Simulation summary

According to r2SCAN+rVV10, BaAu2SiSe4 in No. 20 has a net magnetic moment of 0.00 μB per atom.
At the r²SCAN level, ZrIrAl in No. 38 shows a formation energy of -0.90 eV per atom.
At the r2SCAN+rVV10 level, LiAl2Te3I in No. 8 shows a volume of 32.3 Å³ per atom.
According to HSE06, Cd4TeSe3 in No. 25 has a computed least direct gap of 1.24 eV and a computed band gap with spin-orbit coupling of 1.10 eV.
At the B3LYP level, Ca7PbZn24O32 in No. 1 shows a formation energy of -1.91 eV per atom.
According to GW (G0W0 from r2SCAN), brookite (titanium(IV) oxide) has a computed band gap of 3.91 eV. Experiment gives it a band gap of 3.3 eV (brookite).
According to B3LYP, BiCd15Se16 in No. 229 has a net magnetic moment of 0.00 μB per atom.
At the RPA on RPBE's orbitals, for r2SCAN's lowest face level, CrB-type calcium monosilicide in No. 63 shows a surface energy by the RPA of 0.67 J/m².
According to r2SCANh, Bi16Sc15InO48 in No. 146 has a volume of 13.8 Å³ per atom.
At the the study of a defect (r2SCAN, against HSE06's band edges, with one trapped carrier's self-interaction removed) level, the point defect Sb_S in 15R-zinc monosulfide shows a defect's formation energy in mid-gap, under the growth that favours it of 1.64 eV.
At the r²SCAN level, a (100) slab of magnesium thioaluminate in No. 62 shows a surface energy of 0.57 J/m².
At the HSEsol level, In4GeS4 in No. 205 shows a computed least direct gap of 2.07 eV, a density of 4.89 g/cm³ and an energy above competing phases of -16 meV/atom.
At the r²SCAN level, a (0001) slab of NaPd2S3 in No. 164 shows an ionization potential of 4.41 eV.
At the the study of a defect in DD-RSH-CAM (with r2SCAN's lattice and size correction) level, the point defect Li_i in silver tetrathioarsenate in No. 31 shows a defect's donor level by DD-RSH-CAM, below the conduction-band bottom of 0.29 eV, a defect's acceptor level by DD-RSH-CAM, above the valence-band top of 1.94 eV and a defect's deepest level by DD-RSH-CAM, from the nearer band edge of 0.29 eV.
At the r²SCAN level, the neutral point defect v_Al in GaAl4As5 in No. 44 shows a change of the net moment by a vacancy of 2.88 μB.
According to r²SCAN, KSnAs in No. 186 has a formation energy of -0.50 eV per atom.
At the r²SCAN level, NaSbSe2 in I41/amd (no spin) shows a density of 5.02 g/cm³, a cohesive energy of 2.88 eV/atom and a states at Fermi level of 0.027 per eV per atom. As measured, NaSbSe2 (β, NaCl type, high-temperature modification, Fm-3m) has a density of 4.68 g/cm³ (directly measured, not X-ray density).
At the r²SCAN level, the neutral point defect v_Cu in CuInSiS4 in No. 82 shows a change of the net moment by a vacancy of 0.00 μB.
At the HSE06 level, Ge4Se3S in No. 31 shows a computed least direct gap of 1.08 eV, a computed band gap with spin-orbit coupling of 1.01 eV, a density of 5.09 g/cm³ and an energy above competing phases of 102 meV/atom. In the lab, GeS0.25Se0.75 (alloy, Pnma) shows a band gap of 1.27 eV (nanostructure, diffuse reflectance).
According to r²SCAN, ScNiB3 in No. 63 has a net magnetic moment of 0.00 μB per atom.
At the r²SCAN level, Tb3Dy2S6 in No. 12 shows a shear modulus of 51 GPa and a Young's modulus of 126 GPa.
According to the study of adsorption in HSE06+D4 (starting from r2SCAN's structures), a (001) slab of Ti2CuSb3 in No. 115 has an adsorption energy of H by HSE06+D4 of -0.11 eV.
At the r²SCAN level, Mg5Ag3 in No. 229 shows a bulk modulus of 61 GPa.
According to r²SCAN, a (001) slab of ThAl12 in No. 139 has a surface energy of 1.02 J/m².